Computed values

C2FeMgO6 (space group No. 2) | r²SCAN+U | volume: 10 Å³ per atom
hexagonal yttrium(III) hydroxide | DFT-r2SCAN | volume: 9 Å³ per atom [lab value: volume = 8.59 Å³/atom (diffraction)]